Calculated properties

BaSe3 (space group P-42_1m), +1.5% biaxial strain in the (001) plane | DFT-PBEsol | volume 27.4 Å³/atom; vs experimental value: unstrained BaSe3 (P-421m): volume = 28.15 Å³/atom (diffraction)
CdMnTe2 (space group P-3m1) | DFT (r2SCAN) (remark: not the ground state) | volume 26.8 Å³/atom
Fe4Co5Ni (space group P4/mmm) | EAM (force field) | volume 11.3 Å³/atom
NiAg3 (space group P4/mmm), -1.5% uniaxial strain along [110] | EAM (force field) | volume 15.8 Å³/atom
BaTiO3 (space group Amm2) | rigid-ion Morse (force field) (remark: doubtful) | volume 12.8 Å³/atom; vs experimental value: volume = 12.85 Å³/atom (diffraction)
Ca3Pb (space group Pm-3m), -2% biaxial strain in the (110) plane | PET-OMat-S (machine-learned potential) | volume 32.0 Å³/atom
InGaSb2 (space group P3m1) | DFT-PBEsol | volume 32.1 Å³/atom
CsCl-type CaHg (space group Pm-3m) | DFT-PBEsol | volume 25.8 Å³/atom
InGa2AlAs4 (space group Pm) | PET-OMAD-S (machine-learned potential) | volume 24.1 Å³/atom
CaF2-type CoSi2, +1% biaxial strain in the (001) plane | revPBE | volume 13.1 Å³/atom; vs experimental value: unstrained CoSi2 (Fm-3m): volume = 12.87 Å³/atom (diffraction)
W6ZnSiSe6 (space group P-6), at 9 GPa | PET-OMAD-S (machine-learned potential) | volume 16.4 Å³/atom
In3N2As (space group I-4m2) | PET-OMAD-S (machine-learned potential) | volume 19.1 Å³/atom
tistarite (Ti2O3), +2% biaxial strain in the (0001) plane | PET-OMat-S (machine-learned potential) | volume 10.8 Å³/atom; vs experimental value: unstrained Ti2O3 (R-3c): volume = 10.44 Å³/atom (diffraction)
zinc-blende InAs (space group F-43m), +2% biaxial strain in the (001) plane | DFT-PBE | volume 29.9 Å³/atom; vs experimental value: unstrained InAs (F-43m): volume = 27.79 Å³/atom (diffraction)
zinc-blende GaSb | DFT-PBE | volume 30.0 Å³/atom
rhombohedral AgBiSe2 (space group R-3m), -0.8% biaxial strain in the (10-10) plane | DFT-PBE | volume 25.0 Å³/atom; vs experimental value: unstrained AgBiSe2 (R-3m): volume = 24.77 Å³/atom (diffraction)
In4P3As (space group Cm), -1% biaxial strain in the (010) plane | DFT-PBEsol | volume 25.7 Å³/atom
SnSi3O8 (space group C2/m) | DFT-PBE | volume 9.1 Å³/atom
SnSi5Ge6 (space group C2), +2% biaxial strain in the (010) plane | DFT-PBE | volume 23.8 Å³/atom
B2 MnPd (space group Pm-3m), +1% biaxial strain in the (001) plane | SevenNet-l3i5 (machine-learned potential) | volume 15.3 Å³/atom; vs experimental value: unstrained MnPd (Pm-3m): volume = 15.63 Å³/atom (diffraction)
Rb3GdCl6 (space group Fm-3m) | PBE+U | volume 38.8 Å³/atom
Sb3AsSe3 (space group R3m), -2.4% uniaxial strain along [1-100] | PBE+D3(BJ) | volume 28.2 Å³/atom
Co3Ni2Si10 (space group Immm), -1.5% biaxial strain in the (001) plane | DFT-PBEsol | volume 12.4 Å³/atom
SiGe (space group P-3m1), +3% biaxial strain in the (0001) plane | GFN1-xTB (tight binding) | volume 24.2 Å³/atom